First-principles data

According to GW (G0W0 from PBE), Al3As2Ga3P4 (space group Pmm2) has a theoretical Eg (direct) of 2.160 eV.
According to LDA (VWN), CdSeTeZn (space group Pmm2) has a theoretical Eg (direct) of 0.454 eV.
At the PBE+D3(BJ) level, MoS4W (space group Cm) (-2.4% isotropic strain within the (100) plane) shows a theoretical Eg (direct) of 1.289 eV. As measured, unstrained Mo0.5W0.5S2 (alloy, 2H, P63/mmc) has a smallest direct gap of 1.94 eV (80 K, reflectance spectroscopy).
At the HSE06@PBE level, Al2NbO8Ta (space group Cm) (-3% isotropic strain within the (001) plane) shows a theoretical Eg (direct) of 5.488 eV.
According to PBE+D3(BJ), Al4As5Ga2P (space group P3m1) (+1.2% [0001]/[1-100] shear strain) has a theoretical Eg (direct) of 1.058 eV.
According to B3LYP, AlGa2N3 (space group P3m1) (+3% [11-20] uniaxial strain) has a theoretical Eg (direct) of 4.075 eV. As measured, AlGa2N3 (alloy, P63mc) has a band gap of 4.09 eV (film, photoluminescence peak).
At the HSE06@PBE level, CdF8Sr3 (space group Pm-3m) shows a theoretical Eg (direct) of 6.968 eV.
According to HSE06@PBE, GeO4Sn (space group Cc) (cell parameters taken from SnSiO4) has a theoretical Eg (direct) of 4.576 eV.
At the revPBE level, ilmenite NaO3Sb (space group R-3) ((0001) plane strained biaxially by +2.4%, remaining dimensions unchanged) shows a theoretical Eg (direct) of 1.986 eV. As measured, unstrained NaO3Sb (ilmenite, R-3) has a band gap of 3.6 eV.
At the PBE level, CdGa2O4 (space group R3m) (+3% [1-100]/[0001] shear strain) shows a theoretical Eg (direct) of 1.583 eV. Experiment gives unstrained CdGa2O4 (Fd-3m) a band gap of 3.5 eV (powder, diffuse reflectance).
According to HSE06@PBE, Al2GeSiO7 (space group Cm) (-2.25% biaxial strain in the (001) plane) has a theoretical Eg (direct) of 5.621 eV.
According to PBEsol, CaLi2O7Ta2 (space group I4/mmm) (cell parameters taken from Li2SrTa2O7) has a theoretical Eg (direct) of 2.525 eV.